First-principles data

Crystal & Symmetry & System & Functional & Remark & Result & expt. \\
\hline
ScGa$_2$AlN$_4$ (scandium gallium aluminum nitride) & P$\bar{4}$2m, tetragonal & at p = 8 GPa & PBEsol & - & minimum optical phonon frequency ω$_{min}$ at the Γ point (imaginary modes negative) 181.2 cm⁻¹; average high-frequency dielectric constant 5.906 & - \\
silver arsenate & P$\bar{4}$3n, cubic & using the Ag$_3$PO$_4$ cell parameters & SCAN & - & density of states within about 0.4 eV of the Fermi energy 0.262 states/eV per atom & - \\
HfFe$_5$Sn$_2$Ge$_2$ (hafnium iron tin germanide) & Cm, monoclinic & - & RPBE & doubtful: it includes the strain energy of another functional's geometry & formation energy from the elements -0.01 eV per atom & - \\
CsRb$_3$Cl$_2$Br$_2$ & I4/mmm, tetragonal & - & SevenNet-0 (machine-learned potential) & without LO-TO splitting & highest optical phonon frequency at Γ 97 cm⁻¹ & - \\
Zr$_2$CSi & Pmc2$_1$, orthorhombic & - & PET-OMAD-S (machine-learned potential) & - & Hill shear modulus 107.4 GPa; isotropic Young's modulus in the Voigt–Reuss–Hill (VRH) scheme 267.3 GPa; ν (Hill average) 0.245; isotropic aggregate V$_P$ 7.015 km s⁻¹; transverse acoustic velocity v$_T$ in polycrystalline form 4.079 km s⁻¹; Debye temperature (elastic) 554.9 K & - \\
LiCuIn$_2$Se$_4$ (lithium copper indium selenide) & I$\bar{4}$, tetragonal & (001)-plane biaxial strain: -3.6% & PBE & - & energy relative to the unstrained structure 10.80 meV per atom; half-trace of the in-plane stress tensor (compression negative) -1.908 GPa & - \\
beryllium sulfate & I$\bar{4}$, tetragonal & - & r²SCAN & - & K$_0$ 36 GPa & - \\
Na$_4$Au$_2$SbAs & Amm2, orthorhombic & (100)-plane biaxial strain: +0.75% & PBE & doubtful & electron effective mass 0.13 m_0 & - \\
hafnium oxide & P4$_2$/nmc, tetragonal & - & LDA & - & Hill shear modulus 93.39 GPa; isotropic Young's modulus in the Voigt–Reuss–Hill (VRH) scheme 246.4 GPa; second-order elastic constant C$_{11}$ 431.3 GPa; second-order elastic constant C$_{12}$ 258.3 GPa; second-order elastic constant C$_{13}$ 81.88 GPa & HfO2 (P21/c): shear modulus 109.2 GPa (powder, sonic resonance at room temperature); HfO2 (phase not stated): Young's modulus 220 GPa \\
Cu$_2$InGaO$_4$ (copper indium gallium oxide) & P$\bar{3}$m1, trigonal & - & MACE-MPA-0 (machine-learned potential) & without LO-TO splitting & highest optical phonon frequency at Γ 658 cm⁻¹ & - \\
FeCo3 & P4/mmm & - & PW91 & - & net magnetization 1.88 μ_B/atom & - \\
intermetallic Ru$_7$Pt$_3$ & Amm2, orthorhombic & uniaxially strained by +1.2% along [001] & PET-MAD-S 1.6 (machine-learned potential) & - & energy relative to the unstrained structure 1.995 meV per atom; applied uniaxial stress (σ > 0 for tension) 3.933 GPa & - \\
Rb$_2$NaAgTi$_2$O$_6$ & C2, monoclinic & sheared by +4.5% between the [001] and [010] axes & r²SCAN & doubtful: the differences between the cells may be largely numerical noise or rounding & electron effective mass 1.04 m_0 & - \\
GePb$_2$C$_2$Sn & Imm2, orthorhombic & - & PBEsol & - & formation energy from the elements 1.00 eV per atom & - \\
tetragonal LaC2 & I4/mmm & - & SevenNet-0 (machine-learned potential) & without LO-TO splitting & highest optical phonon frequency at Γ 1668 cm⁻¹ & - \\
zirconium disulfide & - & sheet, uniaxially strained by +2% along a shortest lattice vector & r²SCAN & - & average nearest-neighbor distance ⟨d$_{NN}$⟩ 2.564 Å; height difference Δz between the highest and lowest atoms 2.845 Å; d$_{min}$(Zr–first shell) 2.564 Å; maximum first-shell Zr–neighbour separation r$_{max}$ 2.583 Å; transverse in-plane strain ε$_{trans}$ -0.393 % & - \\
RbScHf$_2$O$_6$ (rubidium scandium hafnium oxide) & Amm2, orthorhombic & - & r²SCAN & - & harmonic mean of the directional hole effective masses 1.774 m_0 & - \\
ordered Hf$_{0.5}$Zr$_{0.5}$O$_2$ & Cmmm, orthorhombic & uniaxially strained by +1% along [001] & PBE & - & maximum first-shell Zr–neighbour separation r$_{max}$ 2.119 Å; average transverse strain -0.327 % & - \\
hexagonal Rb3Sb & P63/mmc & -2.4% biaxial strain in the (0001) plane & PBE0@PBE & doubtful: the step to a band edge, which was taken from another method's bands, may not hold here & computed E$_g$ 1.29 eV & Rb3Sb (cubic, Li3Bi type, Fm-3m): band gap 1.0 eV (p-type) \\
NbWMo & Fmm2 & - & PBEsol & - & density of states within about 0.2 eV of the Fermi energy 0.485 states/eV per atom; ⟨v$_F$⟩ 8.062 10⁵ m/s & - \\
α-Fe2O3 & R-3c & - & PBEsol & doubtful: the run may have ended in a false, metastable or unconverged electronic or spin state & atomic volume 9.4 Å³/atom & volume 10.06 Å³/atom (diffraction) \\
IrSi & P213 & on the lattice of CoSi & PBEsol & - & density of states within about 0.2 eV of the Fermi energy 0.062 states/eV per atom & - \\
SbB$_5$P$_6$ & Amm2, orthorhombic & - & GFN1-xTB (tight binding) & - & atomic volume 17.1 Å³/atom & - \\
Pb4SnS2Te3 & C2/m & +1% biaxial strain in the (001) plane & LDA & - & atomic volume 29.8 Å³/atom & - \\